Crystal, Space group, Case, Method, Remark, Heat of formation [eV per atom], lab value
Ti2RuNi2Ag5, P4/mmm, -, PET-OMat-S (machine-learned potential), -, 0.27, -
monoclinic K2CP2, "C2/m, monoclinic", -, LAK, -, -0.32, -
CsCdAs3O6, R3, -, DFT-PBEsol, -, -1.31, -
Ti3MnS6, R-3, -, DFT-PBEsol, -, -1.34, -
cotunnite-type stannous chloride, -, started as P21/c, SevenNet-l3i5 (machine-learned potential), doubtful: it includes the strain energy of another functional's geometry, -1.02, "formation enthalpy -325.1 kJ/mol (298 K, tabulated standard enthalpy of formation)"
cubic zinc selenide, -, started as zinc blende, DFT-PBEsol, -, -0.67, formation enthalpy -159.1 kJ/mol (298 K)
orthorhombic AlNb2Mo, "Immm, orthorhombic", -, PET-OMat-S (machine-learned potential), -, -0.13, -
orthorhombic RhCo2Cu2Al, "Imm2, orthorhombic", -, r2SCAN+rVV10, doubtful: it includes the strain energy of another functional's geometry, -0.01, -
orthorhombic Au3AsO6, "Cmmm, orthorhombic", -, SevenNet-l3i5 (machine-learned potential), -, -0.11, -
Sr2ZrNi3Sb4, P-4m2, -, DFT-r2SCAN, -, -0.62, -
orthorhombic Li3NpO4, "Fmmm, orthorhombic", -, SevenNet-l3i5 (machine-learned potential), -, -2.47, -
Na3BrI2, Cc, -, DFT-PBEsol, -, -1.41, -
cubic Pb7SnTe8, "Fm-3m, cubic", -, AM05, -, -0.36, -
tetragonal Sc2CoGa, "P4/mmm, tetragonal", -, MS-B86bl, -, -0.55, -
tetragonal BaNiPdP4, "I-4m2, tetragonal", -, SevenNet-l3i5 (machine-learned potential), -, -0.71, -
orthorhombic NbIr2Co, "Ama2, orthorhombic", -, DFT-PBEsol, -, -0.48, -